Simulation summary

[HSE06] Sr2PbCdCl8 (P2/m): calculated least direct gap = 5.06 eV, calculated band gap with spin-orbit coupling = 4.32 eV, calculated least direct gap with spin-orbit coupling = 4.51 eV
[HSE06] CuCdCr4O8 (I-4m2): calculated band gap = 2.21 eV
[r2SCAN shifted to the HSE06 gap] SbF3 (P212121): refractive index at long wavelengths = 1.67, electronic permittivity = 2.77, refractive index at 589 nm = 1.69, birefringence at long wavelengths = 0.054, birefringence at 589 nm = 0.062, Abbe number = 36; vs experiment: SbF3 (Ama2): refractive index = 1.629 (powder, at 589 nm, greatest principal value, grain immersion in white light)
[r²SCAN] AgBi6O4(AsO4)4 (P-1): formation energy = -1.34 eV per atom
[r²SCAN] Ta2Ru3Ge (P4/mmm), 99Ru Mössbauer spectroscopy: mean isomer shift against Ru metal = -0.21 mm/s
[r2SCAN+U] Mn2OF3 (Amm2): magnetisation = 1.46 T, spin polarisation at Fermi level = 100 %
[r²SCAN] TlCe2CuS4 (Cmcm): field gradient Vzz (Tl) = 5.12 ×10²¹ V/m², field gradient's asymmetry (Tl) = 0.33, field gradient Vzz (Cu) = -1.43 ×10²¹ V/m², field gradient's asymmetry (Cu) = 0.38, quadrupole coupling size (Cu) = 7.62 MHz, highest NQR line (Cu) = 3.90 MHz
[r2SCAN+U] Li4LaCu3F12 (Im-3): unscreened plasma energy of free electrons = 0.15 eV, lowest plasmon = 22.53 eV, interband onset = 7.65 eV, sunlight absorbed by an opaque piece = 94 %, daylight through a 10 nm film = 99 %, mean interband ε2 from 800 to 2500 nm = 0.00